Computed values

Calculations on 4H-niobium(IV) selenide in P-6m2 with r2SCAN+rVV10 (remark: the magnetic order is undecided) yield a largest atomic moment of 0.55 μB, a magnetisation of 0.15 T, a size of the spin polarisation at Fermi level of 64 % and a lead of parallel spins over the best other order of 2 meV per magnetic atom.
Calculations on ZrNi4Pt in F-43m with DFT (r2SCAN) yield a largest atomic moment of 0.38 μB, a magnetisation of 0.20 T, a size of the spin polarisation at Fermi level of 48 % and a lead of parallel spins over the best other order of 11 meV per magnetic atom.
Calculations on Mn3Cr3O8 (manganese chromium oxide) in C2/m with r2SCAN+U yield a largest atomic moment of 3.97 μB, a magnetisation of 0.23 T and a lead of parallel spins over the best other order of -26 meV per magnetic atom.
In experiments on FeWO4 (P2/c), the ordered moment is 4.75 μB (for Fe, 30 K, neutron powder diffraction). With r2SCAN+U, we obtain for ferberite (ferrous tungstate) a largest atomic moment of 3.45 μB, a magnetisation of 0.00 T and a lead of parallel spins over the best other order of -5 meV per magnetic atom.